Calculated properties

Calculations on trigonal GeBi2Sb2Te7 (P-3m1) (uniaxial [11-20] strain of +3%) with rev-vdW-DF2 yield an a-axis lattice constant of 4.360 Å, a c-axis length of 23.46 Å, a crystal density of 6.877 g/cm³, an average nearest-neighbor distance of 3.058 Å, a shortest Te–neighbor distance in the first coordination shell of 3.009 Å and a first-shell Te bond distance (max.) of 3.269 Å. With DFT-r2SCAN, we obtain for AgIn (C2/m) (-3.6% biaxial strain in the (001) plane) an a-axis lattice constant of 4.926 Å, a lattice parameter b of 3.436 Å, a c-axis length of 5.018 Å, a crystal density of 9.224 g/cm³, an average nearest-neighbor distance of 2.878 Å and a shortest Ag–neighbor distance in the first coordination shell of 2.878 Å. With DFT-PBEsol, we obtain for a two-dimensional (2D) nanosheet of ordered ZrSe1.5S0.5 an a-axis lattice constant of 3.718 Å, a lattice parameter b of 6.423 Å, an average nearest-neighbor distance of 2.608 Å, an out-of-plane distance between the outermost atoms of 3.199 Å, a shortest Zr–neighbor distance in the first coordination shell of 2.542 Å and a first-shell Zr bond distance (max.) of 2.691 Å. When LiSi2N3 (Cmc21) is measured, a = 9.213, b = 5.298, c = 4.78 Å (293 K, powder XRD, on the paper's own axes). With DFT (LDA), we obtain for LiSi2N3 (Cmc21) an a-axis lattice constant of 9.168 Å, a lattice parameter b of 5.250 Å, a c-axis length of 4.753 Å, a crystal density of 3.053 g/cm³, an average nearest-neighbor distance of 1.761 Å and a shortest Li–neighbor distance in the first coordination shell of 2.028 Å. As measured, unstrained NiFe (tetrataenite, P4/mmm) has a density of 8.275 g/cm³ (calculated from cell). With DFT-PBEsol, we obtain for NiFe (P-6m2) (-1.6% uniaxial strain along [1-100]) an a-axis lattice constant of 2.448 Å, a c-axis length of 4.067 Å, a crystal density of 8.902 g/cm³, an average nearest-neighbor distance of 2.448 Å, a shortest Fe–neighbor distance in the first coordination shell of 2.448 Å and a first-shell Fe bond distance (max.) of 2.494 Å. Calculations on tetragonal Nd3PrFe8P8 (P4/mmm) with DFT-PBE yield an a-axis lattice constant of 3.821 Å and a c-axis length of 20.86 Å. Calculations on rhombohedral NaMoO3 (R-3c) (biaxial ε_∥ = +1%, (0001) plane) with DFT-PBEsol yield an a-axis lattice constant of 5.496 Å, a c-axis length of 13.26 Å, a crystal density of 4.795 g/cm³, an average nearest-neighbor distance of 2.083 Å, a shortest Mo–neighbor distance in the first coordination shell of 1.935 Å and a first-shell Mo bond distance (max.) of 1.935 Å. With DFT-PBEsol, we obtain for rhombohedral MnZnO3 (R32) an a-axis lattice constant of 4.999 Å, a c-axis length of 13.24 Å, a crystal density of 5.851 g/cm³, an average nearest-neighbor distance of 1.910 Å, a shortest Zn–neighbor distance in the first coordination shell of 1.974 Å and a first-shell Zn bond distance (max.) of 2.218 Å. Calculations on tetragonal Sc5In2N7 (I4/mmm) (biaxial ε_∥ = -1.5%, (001) plane) with DFT-PBEsol yield an a-axis lattice constant of 3.147 Å, a c-axis length of 32.23 Å, a crystal density of 5.750 g/cm³, an average nearest-neighbor distance of 2.221 Å, a shortest In–neighbor distance in the first coordination shell of 2.225 Å and a first-shell In bond distance (max.) of 2.375 Å. With DFT-PBE, we obtain for Ge3Si3N8 (Imm2) an a-axis lattice constant of 5.679 Å, a lattice parameter b of 5.703 Å, a c-axis length of 8.052 Å, a crystal density of 5.275 g/cm³, an average nearest-neighbor distance of 1.869 Å and a shortest N–neighbor distance in the first coordination shell of 1.804 Å. With DFT-PBEsol, we obtain for TaOS (Pmn21) (at 6 GPa) an a-axis lattice constant of 3.074 Å, a lattice parameter b of 5.604 Å, a c-axis length of 5.064 Å, a crystal density of 8.720 g/cm³, an average nearest-neighbor distance of 2.103 Å and a shortest S–neighbor distance in the first coordination shell of 2.350 Å. With DFT-PBEsol, we obtain for trigonal ordered In0.5Ga0.5Sb (P3m1) an a-axis lattice constant of 4.472 Å, a c-axis length of 21.90 Å, a crystal density of 5.620 g/cm³, an average nearest-neighbor distance of 2.703 Å and a shortest Ga–X distance (X any atom) of 2.649 Å. Calculations on rhombohedral RuCo3Si8 (R-3m) (at 4 GPa) with DFT-r2SCAN yield an a-axis lattice constant of 3.730 Å, a c-axis length of 38.29 Å, a crystal density of 5.426 g/cm³ and an average nearest-neighbor distance of 2.276 Å. Calculations on orthorhombic GaAl3B4N8 (Pmm2) with PBE+D3(BJ) yield an a-axis lattice constant of 2.811 Å, a lattice parameter b of 6.095 Å, a c-axis length of 10.03 Å, a crystal density of 2.958 g/cm³ and an average nearest-neighbor distance of 1.577 Å. As measured, SiO2 (coesite, C2/c) has a = 7.143, c = 12.36 Å (296 K, monoclinic setting with gamma = 120 deg, X-ray diffraction, on the paper's own axes). As measured, unstrained SiO2 (moganite, C2/c) has a density of 2.52 g/cm³. Calculations on coesite (SiO2) (biaxial ε_∥ = -1.5%, (001) plane) with DFT-PBEsol yield an a-axis lattice constant of 7.069 Å, a lattice parameter b of 12.25 Å, a c-axis length of 7.174 Å, a crystal density of 2.937 g/cm³, an average nearest-neighbor distance of 1.613 Å and a shortest O–neighbor distance in the first coordination shell of 1.596 Å. Calculations on monoclinic TiNiTe4 (P2/m) with DFT-PBEsol yield an a-axis lattice constant of 5.828 Å, a lattice parameter b of 3.763 Å, a c-axis length of 6.610 Å, a crystal density of 7.069 g/cm³, an average nearest-neighbor distance of 2.629 Å and a lattice parameter β (conventional cell) of 90.95 degrees. Calculations on monoclinic ordered TiSi0.5Ge0.5 (P2/m) (biaxial ε_∥ = +3%, (001) plane) with DFT-PBEsol yield an a-axis lattice constant of 2.909 Å, a lattice parameter b of 3.885 Å, a c-axis length of 5.554 Å, a crystal density of 5.296 g/cm³, an average nearest-neighbor distance of 2.637 Å and a shortest Si–neighbor distance in the first coordination shell of 2.620 Å. Calculations on orthorhombic Ni4MnVO8 (Imm2) with PBE+U yield an a-axis lattice constant of 6.005 Å, a lattice parameter b of 6.049 Å and a c-axis length of 8.202 Å. Calculations on orthorhombic InCu3O2 (Cmme) with DFT-PBEsol yield an a-axis lattice constant of 5.952 Å, a lattice parameter b of 6.132 Å, a c-axis length of 9.778 Å, a crystal density of 6.281 g/cm³ and an average nearest-neighbor distance of 1.905 Å. With DFT-PBEsol, we obtain for cubic CrAu7 (Fm-3m) an a-axis lattice constant of 8.128 Å, a crystal density of 17.70 g/cm³ and an average nearest-neighbor distance of 2.874 Å. With DFT-PBEsol, we obtain for monoclinic Al5BN3P3 (Cm) (at 12 GPa) an a-axis lattice constant of 13.64 Å, a lattice parameter b of 2.790 Å, a c-axis length of 8.076 Å, a crystal density of 3.249 g/cm³, an average nearest-neighbor distance of 1.906 Å and a shortest Al–neighbor distance in the first coordination shell of 1.831 Å. With DFT-r2SCAN, we obtain for tetragonal Pb2Sn2Se3S (I4/mmm) (at 0.5 GPa) an a-axis lattice constant of 6.032 Å, a c-axis length of 12.09 Å, a crystal density of 6.952 g/cm³, an average nearest-neighbor distance of 2.988 Å, a shortest S–neighbor distance in the first coordination shell of 2.941 Å and a first-shell S bond distance (max.) of 3.016 Å. Calculations on FeCu3Cd10 (P63/mmc) with DFT-PBE yield an a-axis lattice constant of 8.331 Å and a c-axis length of 8.973 Å. As measured, PbPdO2 (Imma) has a = 5.463, b = 9.46, c = 4.66 Å (diffraction, on the paper's own axes). With DFT-PBEsol, we obtain for orthorhombic PbPdO2 (Imma) an a-axis lattice constant of 5.446 Å, a lattice parameter b of 9.470 Å, a c-axis length of 4.627 Å, a crystal density of 9.620 g/cm³ and an average nearest-neighbor distance of 2.108 Å. With DFT-PBEsol, we obtain for InGaAl2O6 (P-3m1) an a-axis lattice constant of 3.163 Å, a c-axis length of 11.84 Å, a crystal density of 5.415 g/cm³ and an average nearest-neighbor distance of 1.915 Å. Calculations on Zr2TiMoSe8 (P2/m) (-3% uniaxial strain along [010]) with PBE+D3(BJ) yield an a-axis lattice constant of 6.185 Å, a lattice parameter b of 3.444 Å, a c-axis length of 12.06 Å, a crystal density of 6.194 g/cm³, an average nearest-neighbor distance of 2.579 Å and a shortest Se–neighbor distance in the first coordination shell of 2.543 Å. In experiments on WB (oC8, Cmcm), a = 3.19 Å (on the paper's own axes). In experiments on WB (β, Cmcm) at ambient pressure, the density is 16 g/cm³. Calculations on CrB-type WB (at 10 GPa) with DFT-r2SCAN yield an a-axis lattice constant of 3.137 Å, a lattice parameter b of 8.396 Å, a c-axis length of 3.069 Å, a crystal density of 15.99 g/cm³, an average nearest-neighbor distance of 2.076 Å and a shortest B–neighbor distance in the first coordination shell of 1.847 Å. Calculations on hexagonal PtNiSi (P6_3/mmc) (at 2.5 GPa) with DFT-PBEsol yield an a-axis lattice constant of 3.968 Å, a c-axis length of 5.398 Å, a crystal density of 12.71 g/cm³, an average nearest-neighbor distance of 2.414 Å, a shortest Ni–neighbor distance in the first coordination shell of 2.291 Å and a first-shell Ni bond distance (max.) of 2.291 Å. In the lab, PbFCl (P4/nmm) shows a = 4.106, c = 7.23 Å (matlockite, 299 K, X-ray diffraction) and a density of 7.12 g/cm³ (matlockite, measured specific gravity). Calculations on matlockite (PbFCl) (P4/nmm) with DFT-PBE yield an a-axis lattice constant of 4.143 Å, a c-axis length of 7.370 Å, a crystal density of 6.869 g/cm³, an average nearest-neighbor distance of 2.751 Å, a shortest F–neighbor distance in the first coordination shell of 2.566 Å and a first-shell F bond distance (max.) of 2.566 Å. As measured, LaAlO3 (Pm-3m) has a = 3.79 Å (E2_1 (perovskite type), listed as cubic, diffraction). As measured, LaAlO3 (perovskite, R-3c) has a density of 6.532 g/cm³ (from unit-cell volume). Calculations on cubic LaAlO3 (Pm-3m) with DFT (LDA) yield an a-axis lattice constant of 3.747 Å, a crystal density of 6.752 g/cm³, an average nearest-neighbor distance of 2.029 Å, a shortest La–neighbor distance in the first coordination shell of 2.649 Å and a first-shell La bond distance (max.) of 2.649 Å. With DFT-PBEsol, we obtain for MgGa2GeN4 (Pmm2) (+1% biaxial strain in the (001) plane) an a-axis lattice constant of 3.216 Å, a lattice parameter b of 6.549 Å, a c-axis length of 4.454 Å, a crystal density of 5.176 g/cm³, an average nearest-neighbor distance of 1.890 Å and a shortest N–neighbor distance in the first coordination shell of 1.841 Å. With PBE+D3(BJ), we obtain for monoclinic YLuCl6 (C2) (uniaxial [100] strain of -0.5%) an a-axis lattice constant of 6.735 Å, a lattice parameter b of 11.71 Å, a c-axis length of 6.375 Å, a crystal density of 3.360 g/cm³, an average nearest-neighbor distance of 2.600 Å and a shortest Cl–neighbor distance in the first coordination shell of 2.592 Å.